Within DFT-r2SCAN, Ag₃VTe₄ (space group P4̄3m) is found to have a bulk modulus of 20 GPa.
Within DFT-HSE06, ordered Si₀.₅Ge₀.₅ (space group Imm2) (under 1.5 GPa) is found to have a calculated smallest direct gap of 0.853 eV.
YIn (space group Cmcm) was studied in DFT-HSE06 (remark: doubtful: it relaxed to a cell whose proportions differ from the given one's by over 8%), where its density of states within about 0.2 eV of the Fermi level equals 0.669 states/eV per atom and its mean Fermi velocity equals 3.395 10⁵ m/s.
Within DFT-r2SCAN, Al3AsSb2 (space group Pmm2) is found to have an electron effective mass of 0.20 electron masses.
Within SevenNet-l3i5 (machine-learned potential), MgLaSn (space group I4/mmm) is found to have a bulk modulus of 50 GPa.
WMoSe4 (space group Cm) was studied in optPBE-vdW, where its calculated band gap equals 1.0 eV. Experimentally, Mo0.5W0.5Se2 (monolayer, P63/mmc) has an optical gap of 1.65 eV (monolayer, 12 K, photoluminescence).
Within DFT-PBEsol, SrLaBiS (space group R3m) is found to have a lowest optical phonon at the zone centre (negative if imaginary) of 88.32 cm⁻¹.
calcium disilicide (space group P4₃32) was studied in DFT (LDA), where its volume equals 20 Å³ per atom. When CaSi2 (P-3m1) is measured, the volume is 22.25 Å³/atom (diffraction).
Within DFT-PBEsol, Sr2Zn (space group I4/mmm) is found to have a volume of 35 Å³ per atom.
GaAl4As5 (space group Imm2) was studied in r2SCAN+D4, where its calculated band gap equals 1.8 eV.
Within DFT-PBEsol, La2Rh4FeNiB2 (space group I4/mmm) is found to have a volume of 15 Å³ per atom.
Within r2SCAN+SOC, ScHf₃Ti₂ (space group Amm2) is found to have a formation energy of 0.0 eV per atom.